When SiO2 (P42/mnm) at ambient pressure is measured, the optical gap is 8.75 eV (single crystal, 290 K, optical absorption threshold). At the HSE06@PBE level, α-quartz SiO$_{2}$ in P3$_{2}$21 (at 5 GPa) shows a computed E$_{g}$ (direct) of 8.121 eV. At the PBE+D3 level, InGaSe$_{2}$ in P$\bar{6}$m2 shows a volume of 27.8 Å³ per atom. At the PW91 level, VSn$_{2}$ in P6$_{4}$22 shows an average DOS within approximately ±0.2 eV of the Fermi level of 0.715 states/eV per atom, a spin polarization P close to the Fermi level of 29.15 % and a largest local spin magnetic moment μ$_{spin}$ of 0.528 μ_B. When Sn3N4 (Fd-3m) is measured, the band gap is 1.6 eV (powder, soft X-ray absorption and emission spectroscopy). According to PBE+D3, Sn$_{3}$N$_{4}$ in P6$_{3}$ has a computed E$_{g}$ (direct) of 0.272 eV. According to LAK, Al2B3N5 in R3m (-1.5% uniaxial strain along [0001]) has a computed band gap E$_{g}$ of 3.77 eV. At the DFT (LDA) level, GeSnSSe in R3m (+2% biaxial strain in the (0001) plane) shows a strain-induced change in total energy of 5.314 meV per atom and an average of the two in-plane principal stresses (tension taken as positive) of 1.891 GPa. According to DFT-PBE, a sheet of GaS (remark: doubtful) has a CBM depth below vacuum of 3.93 eV. According to PBE+U, CdZn$_{3}$Ni$_{8}$O$_{16}$ in P$\bar{4}$m2 has a magnetic moment per atom of 0.29 μB/atom.